r²SCAN run on tetragonal Mg2ScZn (P4mm) finished: volume = 20 Å³/atom
r²SCAN run on BaAgF6 (R-3m) (remark: without LO-TO splitting) finished: highest zone-center phonon frequency = 515 cm-1
r²SCAN run on orthorhombic Ba2PdPtGe6 (Amm2) finished: lowest optical phonon at the zone centre (negative if imaginary) = 77.16 cm⁻¹
SevenNet-l3i5 (machine-learned potential) run on CaPbF6 (Fm-3m), at 4 GPa finished: volume = 19 Å³/atom
PBEsol+DMFT run on tetragonal Ti3Cu4 (I4/mmm) finished: largest lasting moment of a d shell in the paramagnet = 0.373 μB, largest instantaneous moment of a d shell = 1.698 μB, mass enhancement of the quasiparticles = 1.332
LAK run on monoclinic W2VS5Te (Cm) (remark: doubtful: it includes the strain energy of another functional's geometry) finished: formation energy = -0.7 eV/atom
MS-PBEl run on Na2ScGaS4 (I-4) finished: calculated smallest direct gap = 3.123 eV
r2SCAN+D3(BJ) run on Cu2VS4 (P-42m), +0.8% biaxial strain in the (001) plane finished: lattice constant a = 5.400 Å, lattice constant c = 4.900 Å, density = 3.559 g/cm³, mean distance to the nearest neighbour = 2.197 Å, shortest distance from V to its first shell of neighbours = 2.169 Å, longest distance from V to its first shell of neighbours = 2.169 Å
PET-MAD-S 1.6 (machine-learned potential) run on Sc4PTe4 (C2/m) finished: lowest optical phonon at the zone centre (negative if imaginary) = 66.17 cm⁻¹
HSE run on open-framework Si (Si24), -1.6% uniaxial strain along [010] finished: volume = 21 Å³/atom; vs expt.: unstrained Si (Fd-3m): volume = 20.02 Å³/atom (diffraction)
PET-OMAD-S (machine-learned potential) run on tetragonal Nb2GaSb3 (P-4m2) finished: shear modulus (Hill average) = 71.23 GPa, Young's modulus (Hill average) = 177.9 GPa, elastic constant C11 = 172.6 GPa, elastic constant C12 = 99.71 GPa, elastic constant C13 = 70.10 GPa, elastic constant C33 = 241.1 GPa
r²SCAN run on cubic NaLiSeO4 (F-43m) finished: volume = 18 Å³/atom
GGA-PBEsol run on rhombohedral ordered HgS0.75Te0.25 (R3m) finished: volume = 27 Å³/atom
HSE run on tetragonal NaZn2GaO4 (I-42m) finished: formation energy = -1.7 eV/atom
HSE run on WPd4 (R-3m) finished: formation energy = 0.0 eV/atom
PET-OMAD-S+D3(BJ) (machine-learned potential) run on Au2Al2SSe3 (C2) (remark: without LO-TO splitting) finished: highest zone-center phonon frequency = 392 cm-1
SCAN+rVV10 run on Zn2PtAg (P4/mmm) finished: density of states within about 0.2 eV of the Fermi level = 0.253 states/eV per atom
PET-OMAD-S (machine-learned potential) run on monoclinic SrTaP2O8 (C2/m), +2% biaxial strain in the (001) plane finished: lowest optical phonon at the zone centre (negative if imaginary) = 55.66 cm⁻¹
HSE run on rhombohedral HgBe4SSe4 (R3m) finished: lowest optical phonon at the zone centre (negative if imaginary) = 28.94 cm⁻¹
GGA-PBEsol run on monoclinic Ba2HgS2Br2 (C2/m) finished: elastic Debye temperature = 96.66 K
BLYP run on orthorhombic LuRu2RhB2 (Cmmm) finished: volume = 14 Å³/atom
rVV10 run on TiPtS3Se (P3m1), -0.8% biaxial strain in the (0001) plane finished: volume = 20 Å³/atom
r²SCAN run on Zr4CuPd3Al4 (P2/m) finished: net magnetic moment = 0.3 μB/atom
MACE-MPA-0 (machine-learned potential) run on rhombohedral SiZrCN (R3m) (remark: without LO-TO splitting) finished: highest zone-center phonon frequency = 605 cm-1
GGA-PBEsol run on tetragonal Co5NiAl2 (I4/mmm) finished: Poisson's ratio (Hill average) = 0.365, longitudinal speed of sound in a polycrystal = 6.100 km/s, transverse speed of sound in a polycrystal = 2.813 km/s, elastic Debye temperature = 424.5 K
GGA-PBEsol run on orthorhombic LaPdGaAl2 (Imm2) finished: longitudinal speed of sound in a polycrystal = 4.906 km/s, transverse speed of sound in a polycrystal = 2.629 km/s, elastic Debye temperature = 322.8 K
MACE-MPA-0 (machine-learned potential) run on orthorhombic ordered Mg0.2Hg0.8S0.2Te0.8 (Imm2) finished: volume = 34 Å³/atom
HSE06+D3(BJ) run on orthorhombic P2S3 (Pmn21) finished: lowest optical phonon at the zone centre (negative if imaginary) = 63.60 cm⁻¹
LDA run on Bi-I (remark: without LO-TO splitting) finished: highest zone-center phonon frequency = 98 cm-1; vs expt.: highest zone-centre phonon = 90 cm⁻¹ (rhombohedral, single crystal, 300 K, Raman scattering)
LDA+SOC run on rock salt InN, +1% uniaxial strain along [111], other dimensions held finished: calculated band gap = 0.0 eV; vs expt.: unstrained InN (phase not stated): band gap = 0.7 eV (approximate, revised value)
LDA run on HgP2 (Pna21) (remark: doubtful) finished: mean electron effective mass = 0.60 m_e
HISS run on monoclinic NiTi, -2% uniaxial strain along [100] finished: volume = 13 Å³/atom; vs expt.: unstrained NiTi (P21/m): volume = 13.69 Å³/atom (diffraction)